Bi₃SbSeTe₅ (R3m, rhombohedral), +3% equibiaxial strain in (0001), other strain components zero / r2SCAN+D3(BJ) / calculated energy gap 0.6 eV
As₃Pd₄SbSr₂ (P-4m2, tetragonal) / HSE12s / calculated energy gap 0.0 eV
Al4Ti3O12 (R-3) / DD-RSH-CAM / calculated energy gap 5.5 eV
Hf3Ga2 (P4/mbm), +3% biaxial strain in the (001) plane / WC / calculated energy gap 0.0 eV
TlSe-type InGaSe2 (I4/mcm), started as P4/ncc / HLE17 / calculated energy gap 0.0 eV
Cu₂NiO₂ (C2/c, monoclinic), ↑↓↑↓ spin order / r2SCANh (remark: doubtful) / calculated energy gap 1.5 eV
Br₃Se (Cm, monoclinic), at the lattice parameters of TeBr₃ / HSE06+D3 / calculated energy gap 2.3 eV
Zr3TiSe8 (R-3m), at 1 GPa / rev-vdW-DF2 / calculated energy gap 0.0 eV
C₁₂H₁₂CrO₆ (R3, rhombohedral), at p = 1.5 GPa / HSE06+D3(BJ) / calculated energy gap 4.5 eV
N₈Si₃Sn₃ (C2, monoclinic) / evGW@r2SCAN / calculated energy gap 3.2 eV
CGe (P6₃/mmc, hexagonal), under uniaxial strain of -3.6% in the [0001] direction / evGW0@r2SCAN / calculated energy gap 0.5 eV
AgAl₂CuO₄ (P-6m2, hexagonal) / GW (G0W0@PBE) / calculated energy gap 2.0 eV
O₂Ti (P3₁21, trigonal) / HSEsol / calculated energy gap 5.0 eV; vs observed: O2Ti (phase not stated): band gap = 3.0 eV (bulk)
In₃Pt₂ (P-3m1, trigonal), under uniaxial strain of -4.5% in the [0001] direction / HSE06 / calculated energy gap 0.0 eV
C₁₀H₈ (P2₁/c, monoclinic), at p = 0.5 GPa / DD-RSH-CAM / calculated energy gap 5.3 eV; vs observed: C10H8 (P21/c) at ambient pressure: band gap = 5.5 eV (upper end of the quoted range of measured gaps)
Fe₃IO₈Pb₄ (P4/mmm, tetragonal), at p = 3 GPa / BEEF-vdW / calculated energy gap 0.0 eV
AgO₃V (C2/m, monoclinic) / HSE06 / calculated energy gap 2.9 eV
Sn2MnTe4 (R-3m), on the lattice of Ge2MnTe4 / vdW-DF-cx / calculated energy gap 0.0 eV
Cs₂S₃Si (C2/m, monoclinic), under uniaxial strain of +2% in the [100] direction / r2SCAN+rVV10 / calculated energy gap 3.3 eV
Al2GeS (I-42d), at 6 GPa / B1WC / calculated energy gap 1.7 eV
AlCo₃Ge₂Hf₂W (Pm, monoclinic) / PBEsol / calculated energy gap 0.0 eV
CsK₂MnS₄ (I-42m, tetragonal) / HSE06 / calculated energy gap 2.0 eV
Bi₂Se₂SnTe₂ (Imm2, orthorhombic) / HSE06 / calculated energy gap 0.0 eV
Al₃AuGe₂In₃ (P-62m, hexagonal), -2.4% isotropic strain within the (10-10) plane / r²SCAN / calculated energy gap 0.0 eV
Co₂Ga₂Ir₂RuZn (P4mm, tetragonal) / HSE06 / calculated energy gap 0.0 eV
RuAsTe (P21) / DD-RSH-CAM / calculated energy gap 1.3 eV
Co₃Ti₂Zn (P-3m1, trigonal), at the lattice parameters of Mn₂Co₃Zn / PBEsol+DMFT / calculated energy gap 0.0 eV
Ga₂HfRu (Cmcm, orthorhombic) / PBEsol / calculated energy gap 0.0 eV
AlAs₅Ga₄ (I-4, tetragonal) / LDA / calculated energy gap 0.8 eV; vs observed: Al0.2Ga0.8As (alloy, F-43m): band gap = 1.7 eV (film, host layers of quantum well solar cell)
C₆H₈B₂Te₄ (P-1, triclinic) / DSH / calculated energy gap 3.3 eV
GeO₄Ti (C2, monoclinic), at the lattice parameters of GeSiO₄ / HSE06 / calculated energy gap 5.7 eV
C17H22B10 (P-1), at 0.5 GPa / HSE06+D3(BJ) / calculated energy gap 2.6 eV